Computed values

cubic indium nitride, -2.4% biaxial strain in the (001) plane by DFT-PBE → cell volume per atom 16.0 Å³ per atom; vs measured: unstrained InN (P63mc): volume 15.39 Å³/atom (diffraction)
hexagonal delafossite CuO2Sc, at 3 GPa by DFT-PBEsol → cell volume per atom 12.3 Å³ per atom; vs measured: CuO2Sc (P63/mmc) at ambient pressure: volume 12.79 Å³/atom (250 K, diffraction)
HfMoN2 (P-3m1) by MACE-MPA-0 (machine-learned potential) → cell volume per atom 11.3 Å³ per atom
Ga5AlN6 (P3m1), +1.2% biaxial strain in the (0001) plane by GFN1-xTB (tight binding) → cell volume per atom 13.1 Å³ per atom
C3NZr4 (R-3m), +0.8% biaxial strain in the (10-10) plane by DFT-PBE → cell volume per atom 13.0 Å³ per atom
ordered Ba0.5Ca0.5FBr (R3m) by PBE+D3 → cell volume per atom 25.6 Å³ per atom
cubic perovskite lead metastannate, at 9 GPa by DFT-PBE → cell volume per atom 13.2 Å³ per atom; vs measured: PbSnO3 (Fd-3m) at ambient pressure: volume 15.39 Å³/atom (diffraction)
Al2Mg3N4 (C2/c), +1.5% uniaxial strain along [001] by PBE+D3(BJ) → cell volume per atom 10.7 Å³ per atom
ordered Si0.5Ge0.5 (P3m1) by DFT-PBEsol → cell volume per atom 21.2 Å³ per atom
ordered Ba0.5Sr0.5ZrO3 (Imm2), -1% biaxial strain in the (010) plane by DFT-PBEsol → cell volume per atom 14.0 Å³ per atom
6H-zinc sulfide by DFT (LDA) → cell volume per atom 18.5 Å³ per atom; vs measured: ZnS (10-layer polytype, P63mc): volume 19.76 Å³/atom (diffraction)
CdMg5O6 (Cm) by MACE-MPA-0 (machine-learned potential) → cell volume per atom 12.8 Å³ per atom
Na (Im-3m), at 4 GPa by EAM (force field) → cell volume per atom 30.1 Å³ per atom; vs measured: Na (Im-3m) at ambient pressure: volume 39.49 Å³/atom (293 K, diffraction)
Bi2PbSn (R3m) by DFT (LDA) → cell volume per atom 31.1 Å³ per atom
As2In3Sb (P3m1) by MACE-MPA-0 (machine-learned potential) → cell volume per atom 31.9 Å³ per atom
ordered In0.5GaAl0.5Se3 (R3), -3% uniaxial strain along [0001] by DFT-PBEsol → cell volume per atom 21.7 Å³ per atom